Computed values

PbSnSeTe (space group R3m), neutral Pb-on-Sn antisite, 28-atom cell, from the pure elements / PBEsol / formation energy E_f: -0.16 eV
PVC2, freestanding sheet / PBEsol / unit cell dimension a: 3.003 Å / mean NN distance: 1.874 Å / thickness between the outermost atoms: 3.451 Å / mean nearest-neighbour (NN) distance of phosphorus for a coordination number of 3: 1.903 Å
vacancy-ordered double perovskite Rb2PdCl6, (111) slab, 22.7 Å film / PBEsol / ionisation energy: 6.66 eV
2H-WSSe (space group P63mc), sheet, 1 layer / PBE+D3(BJ) (remark: doubtful) / ionisation energy: 5.02 eV
ordered InP0.5Sb0.5 (space group R3m) / PBEsol / V/N: 29.7 Å³/atom
AgInCl4 (space group C2/m) / PET-OMat-S+D3(BJ) (machine-learned potential) / arithmetic mean of the Voigt and Reuss shear moduli: 8.38 GPa / Young's modulus E in the Hill approximation: 21.81 GPa / νH: 0.301
TiGeSi (space group F222), (110) slab, 8.5 Å film / LDA (remark: doubtful: it includes the strain energy of another functional's geometry) / surface energy γ: 2.18 J/m^2
In3AlGa2N6 (space group P31m) / AM05 (remark: doubtful: it includes the strain energy of another functional's geometry) / ΔHf: -0.40 eV/atom
hcp La (space group P63/mmc) / WC / V/N: 34.7 Å³/atom; vs experiment: La (Fm-3m): volume = 37.03 Å³/atom (diffraction)
Fe3Cu (space group Pm-3m) / LDA / calculated band gap: 0.00 eV
ScGaO3 (space group R32) / SevenNet-l3i5 (machine-learned potential) / V/N: 11.0 Å³/atom
HfZrGe2S2 (space group P4mm), P replacing S (next to 4 Hf and 1 Zr), 1 in 8 / PET-OMat-S (machine-learned potential) / substitution energy E_sub: 0.79 eV